## Mg2AsI (R3m)
PBE+D3(BJ) results
lattice constant a: 4.405 Å
lattice constant c: 21.89 Å
density: 3.393 g/cm³
mean distance to the nearest neighbour: 2.602 Å

## YSc2In2N5 (I4mm)
DFT (PBEsol) results
calculated band gap: 0.55 eV

## PbSnO2 (P4mm)
PBE+D3(BJ) results
energy relative to the Pmma order: -3.320 meV/atom

## Mg6S5Se (P3m1)
DFT (PBEsol) results
electron effective mass: 0.24 electron masses

## ZrSnO4 (Cmmm)
rigid-ion Morse (force field) results
remark: without LO-TO splitting
highest zone-center phonon: 895 cm⁻¹

## D0a NbNi3
DFT (PBEsol) results
volume: 11.9 Å³ per atom
experimental value: volume 12.32 Å³/atom (diffraction)

## AuCuSn2 (P-3m1)
PET-OMAD-S (machine-learned potential) results
lowest optical phonon at the zone centre (negative if imaginary): 81.37 cm⁻¹

## trinickel tetrasulfide (Fd-3m), ε_[111] = +1.5%, uniaxial
DFT (PBEsol) results
density of states within about 0.4 eV of the Fermi level: 0.611 states/eV per atom
energy relative to the unstrained cell: 1.361 meV/atom
uniaxial stress, positive in tension: 1.923 GPa